Computed values

We ran PET-OMAD-S (machine-learned potential) on Al2O3 [R-3] and found that its elastic stiffness c44 is 92.61 GPa, its isotropic Poisson ratio (VRH) is 0.230, its aggregate compressional wave velocity V<sub>P</sub> is 9.858 km s⁻¹, its aggregate shear-wave velocity V<sub>S</sub> is 5.840 km s⁻¹ and its Debye temperature Θ<sub>D</sub> from the average sound velocity is 925.1 K. When Al2O3 (R-3c) is measured, the Poisson's ratio is 0.235 (isotropic average of measured elastic constants) and the transverse speed of sound is 6200 m/s (ceramic, 293 K, 99.8% Al2O3, 0.2% MgO, 96% dense). When Al2O3 (corundum, R-3c) is measured, the longitudinal speed of sound is 10.84 km/s (isotropic polycrystalline average) and the Debye temperature is 1030 K (298 K, from elastic constants, from room-temperature elastic moduli).
We ran vdW-DF2 on cubic Li<sub>6</sub>SbO<sub>5</sub>I [F-43m, no. 216] and found that its elastic stiffness c44 is 35.12 GPa, its isotropic Poisson ratio (VRH) is 0.254, its aggregate compressional wave velocity V<sub>P</sub> is 5.118 km s⁻¹, its aggregate shear-wave velocity V<sub>S</sub> is 2.939 km s⁻¹ and its Debye temperature Θ<sub>D</sub> from the average sound velocity is 406.2 K.